Computed values

According to SCAN+rVV10, SiO2 (silicon(IV) oxide) [Ibam] (pressure: 6 GPa) has a volume of 10.7 Å3/atom. As measured, SiO2 (P3121) at ambient pressure has a volume of 12.62 Å³/atom (diffraction).
According to MS-PBEl, NbPd [P4/nmm] has a volume of 16.4 Å3/atom.
At the DFT-r2SCAN level, Sr2Au2Sn [C2/m] shows a volume of 27.4 Å3/atom.
According to sX-LDA, ordered AgGaS0.5Te1.5 [C2] (pressure: 1.5 GPa) has a volume of 26.7 Å3/atom.
At the TM level, Hf6N2O [P-31m] (at 5 GPa) shows a volume of 14.7 Å3/atom.
At the DFT-r2SCAN level, Sn3Te2I2 [C2/m] shows a volume of 38.3 Å3/atom.
According to DFT-r2SCAN, W2Mo4Co3Ru [Amm2] has a volume of 14.1 Å3/atom.
According to DFT-PBEsol, V3C2N [Immm] (+1.5% (001) biaxial strain) has a volume of 8.8 Å3/atom.